Calculated properties

Mn2Fe3Co2, slab cut parallel to the (110) plane, thickness ≈ 11 Å, indices referred to the ordered cell
functional: DFT (r2SCAN)
remark: doubtful: the cell isn't fully relaxed
electronic DOS in a window of about ±0.2 eV centered on the Fermi energy: 0.665 states/eV per atom
spin polarization ratio near the Fermi energy: -29.94 %
largest on-site spin moment: 3.782 μ_B

Ba2CaSeO6 in Fm-3m, (110) surface, 11.5 Å film
functional: hybrid DFT (HSE06)
EA: 2.6 eV

CsSiTe3 in Cc, No. 9, neutral Cs monovacancy (V(Cs)) (17-fold site), 40-atom supercell, elemental reference states
functional: DFT (LDA)
remark: doubtful: it includes the strain energy of another functional's geometry
formation enthalpy: 3.2 eV

Ag3AuSe2 in I4132, No. 214, Sb at the Se position (Sb(Se)), sublattice concentration 1/8
functional: LAK
remark: doubtful: it includes the strain energy of another functional's geometry
energy of substitution: 1.2 eV

RhAg2F8 in C2/m, (100) surface, 14.5 Å film
functional: hybrid DFT (HSE06)
largest on-site spin moment: 0.958 μ_B

TbAu2Si2 in I4/mmm, No. 139
functional: DFT (PBEsol)
computed band gap: 0.0 eV

B20 ruthenium monosilicide, Ca at the Ru position (Ca(Ru)), sublattice concentration 1/16
functional: hybrid DFT (HSE06)
computed widest gap in the density of states around EF: 0.514 eV
computed gap between the highest occupied and lowest unoccupied levels: 0.514 eV
experiment: undoped RuSi (P213): band gap = 0.26 eV (electrical transport)

NaAuGe in Imm2, No. 44, neutral Au monovacancy (V(Au)), 24-atom supercell, elemental reference states
functional: DFT (r2SCAN)
formation enthalpy: 1.3 eV